Calculated properties

PBE predicts that Li₇Mg in #229 has a formation energy of -0.02 eV per atom.
PBE+D3(BJ) predicts that the Al₄P₂AsSb (010) surface in #8 (6.1 Å film) has an electron affinity of 4.90 eV.
WC gives the (11-20) surface of NiAgAl2 in R-3m (4.2 Å film) a density of states within about 0.2 eV of the Fermi level of 0.713 states/eV per atom.
PBEsol predicts that Mo_V in VCoSb in #216 (1 in 8) has a substitution energy of 1.01 eV.
HSE06@PBE predicts that gallium(II) sulfide in #166 has a calculated band gap of 2.30 eV. Experiment gives GaS (3-layer polytype, R-3m) a band gap of 2.55 eV (film, room-temperature photoluminescence).
r²SCAN predicts that MgZnSi₂P₄ in #4 has an electron effective mass of 0.31 electron masses.
PBEsol predicts that Bi_Cu in a sheet of copper(II) oxide (25% Bi) has a height between the outermost atoms of 1.348 Å, a mean distance from the doped site to its 4 nearest neighbours of 2.200 Å and a change in area per atom of 3.696 %.
GLLB-SC gives Na₂LiN₃C₃O₃ in #8 a calculated widest gap near the Fermi level of 8.248 eV and a calculated gap between filled and empty levels of 8.248 eV.
r²SCAN predicts that Na₄Se₅S in #8 (remark: doubtful) has a hole mass (harmonic mean over directions) of 1.241 m_e.
PBE gives the (100) surface of AgCuAu2Sn2 in Immm (6.0 Å film) a density of states within about 0.2 eV of the Fermi level of 0.423 states/eV per atom.
PBEsol gives the ZrCuSiAs (100) surface in #129 (3.6 Å film) a density of states within about 0.2 eV of the Fermi level of 0.656 states/eV per atom.
r²SCAN predicts that a sheet of BiSbSeTe₂ has an electron affinity of 4.43 eV.
PBEsol predicts that the PbSnTe₂ (110) surface in #123 (12.7 Å film) has a surface energy of 0.22 J/m².
HSE06@PBE gives cubic BaF2 in Fm-3m a calculated widest gap near the Fermi level of 8.844 eV and a calculated gap between filled and empty levels of 8.844 eV. Measurements on it find a band gap of 10.59 eV (fluorite, low temperature).
WC predicts that Ta₃AsP₂ in #8 (remark: doubtful: it includes the strain energy of another functional's geometry) has a formation energy of -0.87 eV per atom.
HSE06@PBE gives the (110) surface of AlSb in F-43m (13.2 Å film) a calculated band gap of 1.26 eV. When bulk AlSb (zincblende, F-43m) is measured, the band gap is 1.58 eV (300 K).